Computed values

GaAl4P5 (I-4) was studied in PBEsol, where its formation energy from the elements equals -0.54 eV per atom.

InGaO3 (R3c) was studied in PBEsol, where its formation energy from the elements equals -1.78 eV per atom.

Within LDA, rock-salt AgI (remark: doubtful: it includes the strain energy of another functional's geometry) is found to have a formation energy from the elements of -0.44 eV per atom. In experiments on AgI (phase not stated), the formation enthalpy is -62.3 kJ/mol (298 K).

B-Ta2O5 was studied in optB86b-vdW (remark: doubtful: it includes the strain energy of another functional's geometry), where its formation energy from the elements equals -3.04 eV per atom. Measurements on Ta2O5 (phase not stated) find a formation enthalpy of -2048 kJ/mol (298 K).

Within rev-vdW-DF2, Lu4ScGaAl2O12 (R3) (remark: doubtful: it includes the strain energy of another functional's geometry) is found to have a formation energy from the elements of -3.40 eV per atom.

Ru3Ga (P63/mmc) was studied in optB88-vdW (remark: doubtful: it includes the strain energy of another functional's geometry), where its formation energy from the elements equals 0.12 eV per atom.

Ga4AlP5 (Imm2) was studied in PBE+D3, where its formation energy from the elements equals -0.47 eV per atom.

PbSnSTe (R3m) was studied in MACE-MPA-0 (machine-learned potential), where its formation energy from the elements equals -0.41 eV per atom.

A 2D slab of WMoTe4 (Pmma) (thickness 1 layer) was studied in rev-vdW-DF2, where its formation energy from the elements equals -0.07 eV per atom.

Mg4ZnO5 (I4/mmm) was studied in PBEsol, where its formation energy from the elements equals -2.54 eV per atom.

Within LDA, GaSe (P-6m2) (remark: doubtful: it includes the strain energy of another functional's geometry) is found to have a formation energy from the elements of -0.56 eV per atom. In the lab, it shows a formation enthalpy of -159 kJ/mol (298 K).

Within PW91, WGeSi (I4mm) (remark: doubtful: it includes the strain energy of another functional's geometry) is found to have a formation energy from the elements of -0.06 eV per atom.

Sr2SbVO6 (Fm-3m) was studied in PBEsol, where its formation energy from the elements equals -2.43 eV per atom.

Mg2GeSnN4 (Pc) was studied in optB88-vdW (remark: doubtful: it includes the strain energy of another functional's geometry), where its formation energy from the elements equals -0.58 eV per atom.

Within PBE+D3, Ga2AlNAs2 (Imm2) (remark: doubtful: it includes the strain energy of another functional's geometry) is found to have a formation energy from the elements of -0.30 eV per atom.

Within MACE-MPA-0 (machine-learned potential), HfTiSi4 (F222) is found to have a formation energy from the elements of -0.49 eV per atom.

Bi2Sb2Se3Te3 (Pm) was studied in PBE+D3(BJ), where its formation energy from the elements equals -0.24 eV per atom.

Within r2SCAN, antifluorite Li2O is found to have a formation energy from the elements of -2.04 eV per atom. When Li2O (Fm-3m) is measured, the formation enthalpy is -597.9 kJ/mol (cubic, 298.15 K).

Within MACE-MPA-0 (machine-learned potential), BaSrTiZrO6 (Pmmm) is found to have a formation energy from the elements of -3.29 eV per atom.

Within TPSS, YInSc5N7 (Cm) (remark: doubtful: it includes the strain energy of another functional's geometry) is found to have a formation energy from the elements of -1.63 eV per atom.

A 2D slab of Mo3SeS5 was studied in PBE, where its formation energy from the elements equals -0.86 eV per atom.

Within PBE, Nb3As (Pm-3n) (remark: doubtful: it includes the strain energy of another functional's geometry) is found to have a formation energy from the elements of -0.35 eV per atom.

Ga3As2Sb (Imm2) was studied in r2SCAN (remark: doubtful: it includes the strain energy of another functional's geometry), where its formation energy from the elements equals -0.36 eV per atom.

Within PBE, InAl3N4 (P3m1) (remark: doubtful: it includes the strain energy of another functional's geometry) is found to have a formation energy from the elements of -0.89 eV per atom.

In3Al3P2Sb4 (P3m1) was studied in PET-OMat-S (machine-learned potential), where its formation energy from the elements equals -0.15 eV per atom.

Within PW91, Hg3Sn (C2/m) (remark: doubtful: it includes the strain energy of another functional's geometry) is found to have a formation energy from the elements of 0.09 eV per atom.

cadmoselite (CdSe) was studied in SevenNet-l3i5 (machine-learned potential), where its formation energy from the elements equals -0.62 eV per atom. Experiment gives it a formation enthalpy of -142.3 kJ/mol (α, 298.15 K, third law evaluation, transpiration vapour pressure).

VCoSi (Pnma) was studied in r2SCAN (remark: doubtful: it includes the strain energy of another functional's geometry), where its formation energy from the elements equals -0.55 eV per atom.

Ba2PbO4 (Pbam) was studied in PBE, where its formation energy from the elements equals -1.97 eV per atom.

Within LDA, a sheet of Sb2S3 (C2/m) (1 layer) is found to have a formation energy from the elements of -0.30 eV per atom.

Pd12InPb3 (Im-3m) was studied in MACE-MPA-0 (machine-learned potential), where its formation energy from the elements equals -0.34 eV per atom.

ZrTiO4 (I41/a) was studied in PBE, where its formation energy from the elements equals -3.21 eV per atom. Experiment gives ZrTiO4 (alloy, Pbcn) a formation enthalpy of -2024 kJ/mol (298.15 K, oxide-melt solution calorimetry).